* NbMoAl$_6$ [P4/mmm, tetragonal]: DFT-PBEsol average DOS within approximately ±0.2 eV of the Fermi level 0.496 states/eV per atom, isotropic shear modulus μ (Hill approximation) 88.83 GPa, E$_{Hill}$ 219.9 GPa, elastic constant C$_{11}$ 212.3 GPa, elastic constant C$_{12}$ 140.9 GPa, elastic constant C$_{13}$ 68.71 GPa
* C$_{10}$H$_4$Br$_2$N$_4$S$_4$ [P2$_1$/c, monoclinic]: PET-OMat-S+D3(BJ) (machine-learned potential) (remark: doubtful: it relaxed to a cell whose proportions differ from the given one's by over 8%) lowest Γ-point phonon frequency excluding acoustic modes (imaginary reported as negative) 36.49 1/cm
* Y$_2$Ni$_4$In$_3$ [P$\bar{3}$m1, trigonal]: DFT-r2SCAN calculated density 7.857 g cm⁻³, mean nearest-neighbour (NN) spacing 2.592 Å, unit cell dimension a 4.554 Å, lattice constant c 8.909 Å, mean first-shell distance ⟨R⟩ for the Ni site 2.951 Å
* C$_4$H$_{10}$Cl$_2$N$_{10}$Zn [C2/c, monoclinic], at 8 GPa: HISS (remark: doubtful) electron effective mass m* 3.91 mₑ
* GdCo$_2$Ge$_2$ [I4/mmm, tetragonal]: PBEsol+U magnetic moment per atom 0.00 Bohr magnetons per atom
* BaAgAlF$_6$ [P312, trigonal]: DFT-PBEsol isotropic shear modulus μ (Hill approximation) 14.72 GPa, E$_{Hill}$ 40.66 GPa, elastic constant C$_{11}$ 89.48 GPa, elastic constant C$_{12}$ 70.50 GPa, elastic constant C$_{13}$ 42.51 GPa
* LiNi$_2$ [Pnma, orthorhombic], on the lattice of MgNi2: DFT-HSE06 computed energy band gap 0.00 eV
* TiFeCoGe [F-43m], on the lattice of CrFeCoGe: DFT-r2SCAN average DOS within approximately ±0.2 eV of the Fermi level 0.427 states/eV per atom, average v$_F$ 2.690 10⁵ m/s, spin polarization near the Fermi level 95.37 %, isotropic shear modulus μ (Hill approximation) 99.04 GPa, E$_{Hill}$ 264.2 GPa, elastic constant C$_{11}$ 337.4 GPa
* nitrogen dioxide [P$\bar{1}$, triclinic]: HSE06+BSE E$_b$ (lowest direct exciton) 3.952 eV
* MgCdHg2Se4 [P3m1], P3m1 order with 30% unlike pairs: DFT-HSE06 average volume per atom 28.6 Å³ per atom
* Mg2LaTaO6 [R-3]: DFT-HSE06 computed energy band gap 5.91 eV
* TaV4Mo [Cmmm]: DFT-PBEsol (remark: without LO-TO splitting) highest phonon wavenumber at q = 0 (without LO–TO splitting) 295 1/cm
* GeMoSe3Te [Pm], on the lattice of SnMoSe3Te: DFT-r2SCAN computed energy band gap 0.00 eV
* lithium gallium nitride [Ia$\bar{3}$, cubic]: DFT-r2SCAN average volume per atom 9.1 Å³ per atom [measured: volume = 9.20 Å³/atom (diffraction)]
* Hf$_4$ZrTi$_3$O$_4$ [Cm, monoclinic], -1.6% biaxial strain in the (010) plane: DFT-r2SCAN maximum distance from O to its first-shell neighbors 2.301 Å, lattice strain Δd/d$_0$ of the (010) planes 1.061 %
* PbMgSn$_2$S$_4$ [Cmmm, orthorhombic], on the lattice of PbMgSn2Se4: DFT-PBEsol isotropic shear modulus μ (Hill approximation) 24.51 GPa, E$_{Hill}$ 60.55 GPa, Poisson's ratio (Voigt–Reuss–Hill average) 0.235, longitudinal sound velocity v$_l$ (polycrystalline) 3.809 km/s, polycrystalline shear wave velocity 2.241 km/s, Debye characteristic temperature from elastic data 251.5 K